SrCa2Al9 (R-3m) / r2SCAN / first-neighbor distance r(Al–Al): 2.72 Å / first-neighbor distance r(Ca–Al): 3.26 Å / first-neighbor distance r(Sr–Al): 3.29 Å
C9H10 (P2_1/c) / r2SCAN+rVV10 / volume: 9 Å³ per atom; vs observed: volume 9.43 Å³/atom (180 K, diffraction)
U2PtAl3 (P6_3/mmc) / r2SCAN / CIE L*: 80 / CIE a*: 2 / colour coordinate b*: 3 / CIE 1976 a,b chroma: 3
Li3Ni2RuO6 (C2/m) / r2SCAN+U / zz component of the Ni electric-field-gradient tensor in its principal axis system: 0.59 ×10²¹ V/m² / asymmetry parameter of the electric field gradient at Ni: 0.49 / unsigned quadrupole coupling constant (QCC) of Ni: 2.31 MHz / highest pure quadrupole resonance frequency of nickel: 1.20 MHz / zz component of the Ru electric-field-gradient tensor in its principal axis system: -1.53 ×10²¹ V/m² / asymmetry parameter of the electric field gradient at Ru: 0.62
CoS2O6F2 (P-3) / r2SCAN+U+rVV10 / spin splitting between the valence band edges: 0.33 eV / opposite-spin conduction band edge above the CBM: 1.80 eV
C20H24Cd2Cl4N2O4 (P-1) / r2SCAN+rVV10 / density of states effective mass of holes: 5.8 m_0 / valence-band effective DOS at room temperature: 3.5e+20 cm^-3 / valence-band separation E_v1 − E_v2: 0.91 eV
La3Au (Pnma) / r2SCAN / total spin magnetic moment with spin-orbit coupling: 0.55 μB per formula unit
Rb2AgBrCl6 (I4/mmm) / r2SCAN+rVV10 / valence-band hole effective mass within the ab plane: 0.12 m_0 / m*_h,∥c: 0.62 m_0
Rb2Mn3Se4 (Ibam) / r2SCAN+rVV10 / largest spin magnetic moment in an atom-centered sphere: 4.20 μB
YbCr2Al20 (Fd-3m) / r2SCAN / λ at the reflectance dip: 450 nm / R at the reflectance dip: 65 %
Pd4AgAl (P4/mmm) / r2SCAN / mean Bader charge on palladium atoms: -0.54 e / mean Bader charge on silver atoms: 0.13 e / mean Bader charge on aluminum atoms: 2.05 e
Sr5Sn2 (C2/c) / r2SCAN / ρλ figure of merit along the worst transport axis: 239 ×10⁻¹⁶ Ω m²